First-principles data

hybrid DFT (HSE06) run on MgSiP2O8 (Amm2) finished: calculated maximum bandgap in the neighbourhood of the Fermi energy = 5.492 eV, calculated HOMO-LUMO energy gap ΔEHL = 5.492 eV
PBEsol+D3 run on wurtzite HgTe (#186), (10-10) face, slab thickness = 12.0 Å finished: VBM depth below vacuum = 5.0 eV; vs lab value: HgTe (F-43m): ionisation energy = 5.5 eV (photoelectric threshold)
rev-vdW-DF2 run on Mn2P2As3Br3 (#157) finished: formation energy per atom = -0.2 eV per atom
DFT (LDA) run on ScAlO3 (R3c), Ga substituting for Al, 1 in 8 finished: calculated maximum bandgap in the neighbourhood of the Fermi energy = 4.719 eV, calculated HOMO-LUMO energy gap ΔEHL = 4.719 eV
PBE+D3(BJ) run on ordered Sn0.75Ge0.25S2 (#121) finished: modulus of rigidity (Hill average) = 14.67 GPa, E_VRH = 37.60 GPa, Γ-point frequency of the computational cell's topmost phonon branch = 402.1 cm-1, ΔH_mix relative to GeS2 (P42/nmc) and SnS2 (P42/nmc) = 3.608 meV per atom, Poisson's ratio νH in the Hill approximation = 0.281
PET-MAD-S 1.6 (machine-learned potential) run on Mg2Cd4Te5S (#8) finished: modulus of rigidity (Hill average) = 14.61 GPa, E_VRH = 39.05 GPa, Γ-point frequency of the computational cell's topmost phonon branch = 308.7 cm-1, ΔH_mix relative to MgCd2S3 (Imm2) and MgCd2Te3 (Imm2) = 9.057 meV per atom, Poisson's ratio νH in the Hill approximation = 0.337, longitudinal sound velocity vl (polycrystalline) = 3.461 km/s
DFT (PBEsol) run on ZnGeN2 (#160), (11-20) face, slab thickness = 8.0 Å finished: calculated bandgap = 0.4 eV; vs lab value: bulk ZnGeN2 (Pna21): band gap = 3.2 eV (powder, diffuse reflectance at room temperature)
DFT (PBE) run on IrNiSi2 (#31) finished: softest optical mode frequency at q = 0 (negative if unstable) = 97.04 cm-1
DFT (PBEsol) run on Ag, (111) face, slab thickness = 11.7 Å finished: electronic density of states near the Fermi level (within about 0.2 eV) = 0.277 states/eV per atom
DFT (PBE) run on PbSnTe2 (#166), (11-20) face, slab thickness = 6.7 Å finished: work function = 4.2 eV
hybrid DFT (HSE06) run on AgCl, (110)-oriented film, ≈10-Å-thick layer finished: calculated bandgap = 2.4 eV
DFT (PBE) run on B2 PtAl (Pm-3m), (110) surface, 19.7 Å film finished: γ_surf = 1.0 J/m2
PBE0 run on KYF4 (#166) finished: calculated lowest direct band-gap energy E_dir = 9.978 eV
DFT (PBE) run on InGa2As3 (Imm2), (100) surface, 8.1 Å film (remark: doubtful: the cell isn't fully relaxed) finished: CBM depth below vacuum = 3.8 eV
DFT (LDA) run on cubic Na3Bi, (110) face, slab thickness = 8.1 Å finished: work function = 3.2 eV
DFT (PBE) run on ordered Sn0.5Si0.5O2 (#20), (110) face, slab thickness = 15.3 Å finished: calculated lowest direct band-gap energy E_dir = 2.830 eV